crystal & space group & case & theory & formation energy [eV/atom] & experiment \\
\hline
Cu2TaO3 & P2/c & - & r2SCAN & -1.9 & - \\
Cs4Li2Cu5GaF24 & P2/m & - & r²SCAN+U & -2.3 & - \\
YMnGe & P4/nmm & - & r2SCAN & -0.7 & - \\
Lu3Sc3V6Ge5Si & Imm2 & - & r2SCAN & -0.7 & - \\
CoO (cobalt(II) oxide) & P6_3/mmc & - & r²SCAN+U & -1.2 & CoO (Fm-3m): formation enthalpy = -237.9 kJ/mol \\
Au3IrOF4 & P-3 & - & r2SCAN & -0.9 & - \\
Na2Fe2Al2Mo3O16 & R3m & - & r²SCAN+U & -2.1 & - \\
Mo3Fe2 & P4/m & - & r2SCAN & 0.4 & - \\
LiTcO4 (lithium pertechnetate) & Cmcm & - & r2SCAN & -1.8 & - \\
SrPbLa2Ni2Ru2O12 & P-1 & - & r2SCAN & -2.1 & - \\
Mg2InO4 & P1 & - & r2SCAN & -2.3 & - \\
CuCr3Se5 & Pna2_1 & - & r2SCAN & -0.7 & - \\
LaZn2 & Imma & - & r2SCAN & -0.4 & formation enthalpy = -101.1 kJ/mol (powder, 298 K, solution calorimetry in liquid tin) \\
Nb4MnC2 & Cmcm & - & r2SCAN & -0.4 & - \\
In3WO6 & R-3 & - & r²SCAN+U & -1.8 & - \\
SrAlSbO4 & P-1 & - & r2SCAN & -2.6 & - \\
SnGeSi2 & P-1 & - & r2SCAN & 0.1 & - \\
Ti10NbW3N14 & P1 & - & r2SCAN & -1.5 & - \\
GdGaO2 & P2_1 & - & r2SCAN & -2.7 & - \\
Sn3GeTe4 & R3m & - & r²SCAN+rVV10 & -0.2 & - \\
SrTa2S6 & P2_1/c & no spin & r2SCAN & -1.4 & - \\
NiCu2 & Immm & - & r2SCAN & 0.0 & - \\
AgInGe2As4 & I-4 & - & r²SCAN+rVV10 & -0.1 & - \\
MgAu2S2 & I4/mmm & - & r²SCAN+rVV10 & -0.4 & - \\